First-principles data

According to AM05, tetragonal O3PbTi (space group P4mm, #99) (pressurized to 16 GPa) (remark: doubtful) has an orientationally averaged effective hole mass (harmonic average) of 0.386 m0. According to MEAM (force field), delta-NTi (ε_biax = +3.6% in the (001) plane, all other strains zero) has an elastic strain energy of 51.55 meV/atom and an average in-plane stress (tensile positive) of 21.60 GPa. According to r²SCAN+D3(BJ), Ga2TeSe (space group P3m1) has a me* of 0.14 m0. According to Tersoff (force field), Ge3Si5 (space group Cmm2) (+1.6% uniaxial strain along [010]) has a lowest zone-center optical phonon frequency (negative if imaginary) of 173.7 cm-1. At the PBEsol level, MgNb2O6 (space group P42/mnm, #136) (biaxial ε∥ = -1.5%, (001) plane) shows an orientationally averaged effective hole mass (harmonic average) of 1.806 m0, an elastic strain energy of 5.395 meV/atom and an average in-plane stress (tensile positive) of -4.805 GPa. According to LDA (VWN), AlBN2 (space group P-4m2, #115) (biaxial ε∥ = -2.4%, (001) plane) has a me* of 0.50 m0. According to r2SCAN, L12 Co3Pt has a lowest zone-center optical phonon frequency (negative if imaginary) of 116.7 cm-1. At the PBE+U level, Ca2Mn3O8Y (space group P4/mmm, #123) shows a unit-cell parameter a of 3.848 Å and a c lattice constant of 11.77 Å. According to PBE, hexagonal-diamond Ge (space group P63/mmc, #194) (ε_biax = +2.4% in the (0001) plane, all other strains zero) has an elastic strain energy of 12.53 meV/atom and an average in-plane stress (tensile positive) of 3.324 GPa. According to PET-OMAD-S (machine-learned potential), AsTi (space group Fm-3m, #225) has a V/N of 16.8 Å3/atom. At the PBE level, InN4Sc2Y (space group I-4m2, #119) (biaxial ε∥ = -1%, (001) plane) shows a unit-cell parameter a of 4.632 Å, a c lattice constant of 9.405 Å, a theoretical density of 5.755 g/cm^3, a mean nearest-neighbour (NN) spacing of 2.267 Å, a minimum first-shell distance around N of 2.228 Å and a longest N bond length in the first coordination shell of 2.474 Å. At the rigid-ion Morse (force field) level, O4SiZr (space group F-43m, #216) shows a G_Hill of 18.09 GPa, a VRH Young's modulus of 51.37 GPa, a single-crystal elastic constant C11 of 118.1 GPa, a single-crystal elastic constant C12 of 100.3 GPa, a single-crystal elastic constant C44 of 28.97 GPa and a νH of 0.419. Experiment gives O4SiZr (zircon, I41/amd) a shear modulus of 108.92 GPa (single crystal, 298 K, Hill average from single-crystal elastic constants, ultrasonic pulse), a Young's modulus of 165 GPa (ceramic, 298 K) and a Poisson's ratio of 0.25 (298 K). According to PBE, GaInO6Sc2 (space group P-3m1, #164) has a V/N of 12.5 Å3/atom. At the PET-MAD-S 1.6 (machine-learned potential) level, cubic AlSb (uniaxial strain ε = -2.4% along [110]) shows an elastic strain energy of 3.832 meV/atom and an applied uniaxial stress (σ > 0 for tension) of -1.753 GPa. According to revPBE+D3(BJ), Al4AsSb3 (space group P-43m, #215) has a theoretical E_gap of 0.83 eV. At the r2SCAN level, Al3In (space group Pm-3m, #221) (biaxial ε∥ = +1.5%, (111) plane) (remark: without LO-TO splitting) shows a highest Γ-point phonon frequency of 257 cm-1. At the SevenNet-0 (machine-learned potential) level, O5Ta2 (space group Pmm2, #25) (biaxial ε∥ = +2%, (001) plane) shows a V/N of 13.1 Å3/atom. Measurements on unstrained O5Ta2 (Pmmm) find a volume of 12.73 Å³/atom (diffraction). According to r2SCAN, YPtAl (space group P-62m) (on the lattice of YPtIn) has a mean nearest-neighbour (NN) spacing of 2.845 Å and an average Al-site bond length (4 nearest neighbors) of 2.816 Å. According to LDA, ThCr2Si2-type Ir2Si2Y (pressurized to 9 GPa) has a V/N of 15.2 Å3/atom. In the lab, Ir2Si2Y (P4/nmm) at ambient pressure shows a volume of 16.12 Å³/atom (293 K, diffraction). At the AM05 level, Ge6Si5Sn (space group C2, #5) (uniaxial strain ε = +3% along [010]) shows an orientationally averaged effective hole mass (harmonic average) of 0.104 m0, an elastic strain energy of 6.300 meV/atom and an applied uniaxial stress (σ > 0 for tension) of 3.059 GPa. At the PBE level, Au7O4Tl (space group C2/m, #12) shows a theoretical density of 11.55 g/cm^3, a mean nearest-neighbour (NN) spacing of 2.104 Å, a unit-cell parameter a of 7.091 Å, a cell length b of 6.655 Å, a c lattice constant of 10.18 Å and a β (conventional cell) of 99.67 deg. At the LDA level, Al10NbTi2W3 (space group P4mm, #99) (biaxial ε∥ = +3%, (110) plane) shows a unit-cell parameter a of 3.856 Å, a c lattice constant of 16.88 Å, a theoretical density of 6.687 g/cm^3, a mean nearest-neighbour (NN) spacing of 2.671 Å, a minimum first-shell distance around Ti of 2.670 Å and a longest Ti bond length in the first coordination shell of 2.836 Å. According to PET-OMat-S (machine-learned potential), Mg2Zn3S4Se (space group R3m) has a V/N of 22.0 Å3/atom. At the GW (G0W0@PBE) level, LiS2Sc (space group R-3m, #166) shows a theoretical E_gap of 2.92 eV. According to r²SCAN+rVV10, a two-dimensional structure of As3Bi2Br3Ga2 (same cell size and shape as Bi2In2As3Br3) (remark: doubtful) has a CBM depth below vacuum of 5.06 eV. At the vdW-DF-cx level, Ge2Sc2Te5 (space group P-3m1) (P-3m1 order with 14% unlike pairs) shows an electronic DOS in a window of about ±0.4 eV centered on the Fermi energy of 0.218 states/eV per atom and an energy per atom referenced to the P-3m1-ordered phase with 29% unlike pairs of -7.969 meV/atom. At the GW (G0W0@PBEsol) level, In4Te2SeS (space group P3m1) (+1.5% biaxial strain in the (0001) plane) shows a theoretical E_gap of 0.00 eV. At the PBE level, a two-dimensional structure of HfSe2Te2Ti (remark: doubtful) shows an electronic DOS in a window of about ±0.2 eV centered on the Fermi energy of 0.283 states/eV per atom. At the r²SCAN+D3(BJ) level, CuI (space group Fm-3m) shows a relative total energy (P-3m1 phase taken as zero) of 206.1 meV/atom. At the PBE0@PBE level, AlAs3In2 (space group P3m1, #156) shows a theoretical lowest direct band-gap energy E_dir of 1.503 eV. According to PBE, CdS2Zn (space group P3m1, #156) (biaxial ε∥ = -3%, (11-20) plane) has an elastic strain energy of 12.01 meV/atom and an average in-plane stress (tensile positive) of -2.769 GPa. According to r2SCAN, AuCu7O4 (space group P2/m, #10) has a V/N of 13.4 Å3/atom.